Simulation summary

We ran GGA-PBE on a Pt-for-Au substitution in AuLi3 in Fm-3m (1 in 8) and found that its lattice constant a is 6.291 Å, its mean distance from the doped site to its 8 nearest neighbours is 2.672 Å and its change in volume per atom is -1.330 %. When Mg substituting for Al in LuGa2AlO6 in R3 (1 in 4) is calculated with GGA-PBEsol, the lattice constant a is 5.112 Å, the lattice constant c is 13.71 Å, the mean distance from the doped site to its 6 nearest neighbours is 2.060 Å and the change in volume per atom is 1.751 %. When Pb2SSe in R-3m (under +1.5% of biaxial strain in the (0001) plane ({111} on the underlying cubic axes)) is calculated with GGA-PBEsol, the lattice constant a is 4.308 Å and the lattice constant c is 20.43 Å. When CoCu in P-6m2 is calculated with GGA-PBE, the lattice constant a is 2.499 Å, the lattice constant c is 4.252 Å, the density is 8.843 g/cm³, the mean distance to the nearest neighbour is 2.499 Å and the shortest distance between two atoms is 2.499 Å. When B1 lead sulfide is calculated with GGA-PBE, the lattice constant a is 6.000 Å, the density is 7.358 g/cm³, the mean distance to the nearest neighbour is 3.000 Å and the shortest distance between two atoms is 3.000 Å. In the lab, it shows a = 5.931 Å and a density of 7.6 g/cm³ (rock salt, 300 K). When C2CrTi in R-3m is calculated with GGA-PBEsol, the lattice constant a is 2.930 Å, the lattice constant c is 14.43 Å, the density is 5.753 g/cm³, the mean distance to the nearest neighbour is 2.057 Å and the shortest distance between two atoms is 2.039 Å. When a Cr-for-Al substitution in B2 cobalt aluminide (1 in 16) is calculated with GGA-PBEsol, the lattice constant a is 2.823 Å, the mean distance from the doped site to its 8 nearest neighbours is 2.437 Å and the change in volume per atom is 0.041 %. When dhcp aluminum in P6_3/mmc is calculated with GGA-PBE, the lattice constant a is 2.848 Å, the lattice constant c is 9.394 Å, the density is 2.715 g/cm³, the mean distance to the nearest neighbour is 2.848 Å and the shortest distance between two atoms is 2.848 Å. Experimentally, Al (phase not stated) has a density of 2.7 g/cm³ (4.2 K, 99.7% purity). When a Cu-for-Ni substitution (next to 8 Fe, 3 Ni and 1 Pt) in Fe5Ni4Pt in P2/m (12.5% Cu) is calculated with GGA-PBE, the lattice constant a is 4.458 Å, the lattice constant b is 2.580 Å, the lattice constant c is 10.54 Å, the mean distance from the doped site to its 12 nearest neighbours is 2.581 Å and the change in volume per atom is 0.486 %. We ran GGA-PBEsol on As substituting for Ge (site 4 of 4) in SiGe in P1 (1 in 16) and found that its lattice constant a is 3.917 Å, its lattice constant b is 6.791 Å, its lattice constant c is 6.833 Å, its mean distance from the doped site to its 4 nearest neighbours is 2.456 Å and its change in volume per atom is -0.161 %. We ran GGA-PBE on a S-for-P substitution in filled skutterudite Fe4LaP12 (1 in 24) and found that its lattice constant a is 7.828 Å, its mean distance from the doped site to its 4 nearest neighbours is 2.329 Å and its change in volume per atom is 0.044 %. When an As-for-Te substitution (site 4 of 4) in GeSc4Te7 in P-3m1 (1 in 21) is calculated with r2SCAN+rVV10, the lattice constant a is 4.132 Å, the lattice constant c is 23.52 Å, the mean distance from the doped site to its 6 nearest neighbours is 2.845 Å and the change in volume per atom is -2.081 %. We ran GGA-PBEsol on D023 zirconium trialuminide in I4/mmm and found that its lattice constant a is 3.986 Å and its lattice constant c is 17.16 Å. Experiment gives it a = 4.01, c = 17.3 Å (D0_23). We ran GGA-PBEsol on Al2GeO7Si in Cm and found that its lattice constant a is 6.355 Å, its lattice constant b is 7.843 Å, its lattice constant c is 4.927 Å, its density is 3.827 g/cm³, its mean distance to the nearest neighbour is 1.706 Å and its β of the conventional cell is 109.5 °. We ran GGA-PBE on C substituting for N (site 2 of 4) in SiGe3N4O2 in P1 (1 in 12) and found that its lattice constant a is 5.144 Å, its lattice constant b is 5.495 Å, its lattice constant c is 5.472 Å, its mean distance from the doped site to its 3 nearest neighbours is 1.883 Å and its change in volume per atom is 1.203 %. We ran GGA-PBEsol on a Nb-for-Zr substitution in anatase-type zirconia in I4_1/amd (1 in 10) and found that its lattice constant a is 4.002 Å, its lattice constant c is 10.55 Å, its mean distance from the doped site to its 6 nearest neighbours is 2.036 Å and its change in volume per atom is -0.788 %. We ran GGA-PBEsol on AsPPd3 in Pmm2 and found that its lattice constant a is 3.850 Å, its lattice constant b is 4.126 Å, its lattice constant c is 5.564 Å, its density is 7.988 g/cm³, its mean distance to the nearest neighbour is 2.387 Å and its mean distance from Pd to its 6 nearest neighbours is 2.562 Å. We ran r2SCAN meta-GGA on Sn substituting for Sb in MnSbSe2I in C2/m (25% Sn) and found that its lattice constant a is 13.48 Å, its lattice constant b is 4.034 Å, its lattice constant c is 10.19 Å, its mean distance from the doped site to its 5 nearest neighbours is 2.961 Å and its change in volume per atom is -0.819 %. We ran GGA-PBEsol on a La-for-Sr substitution in Al4Sr in I4/mmm (1 in 5) and found that its lattice constant a is 4.404 Å, its lattice constant c is 11.12 Å, its mean distance from the doped site to its 16 nearest neighbours is 3.449 Å and its change in volume per atom is -0.994 %. We ran GGA-PBE on a S-for-As substitution in indium arsenide in I-4m2 (under -1% of biaxial strain in the (001) plane, 6.25% S) and found that its lattice constant a is 4.322 Å, its lattice constant c is 6.295 Å, its mean distance from the doped site to its 4 nearest neighbours is 2.692 Å and its change in volume per atom is 0.355 %. We ran GGA-PBEsol on LiNaNb2O6 in R3 and found that its lattice constant a is 5.273 Å, its lattice constant c is 14.82 Å, its density is 4.352 g/cm³, its mean distance to the nearest neighbour is 1.962 Å and its mean distance from Nb to its 3 nearest neighbours is 1.890 Å. We ran r2SCAN meta-GGA on CdHgTe3Zn in Imm2 and found that its lattice constant a is 4.519 Å, its lattice constant b is 4.528 Å, its lattice constant c is 19.35 Å, its density is 6.384 g/cm³, its mean distance to the nearest neighbour is 2.752 Å and its shortest distance between two atoms is 2.678 Å. When B substituting for C (site 2 of 4) in Ta3NbC2 in P2/m (25% B) is calculated with r2SCAN meta-GGA, the lattice constant a is 5.420 Å, the lattice constant b is 3.131 Å, the lattice constant c is 9.968 Å, the mean distance from the doped site to its 6 nearest neighbours is 2.227 Å and the change in volume per atom is 1.395 %. When a Sb-for-Te substitution (site 3 of 6) in SeTe3TiZr in Pm (16.7% Sb) is calculated with PBE+D3(BJ), the lattice constant a is 6.414 Å, the lattice constant b is 3.704 Å, the lattice constant c is 12.78 Å, the mean distance from the doped site to its 3 nearest neighbours is 2.888 Å and the change in volume per atom is -2.013 %.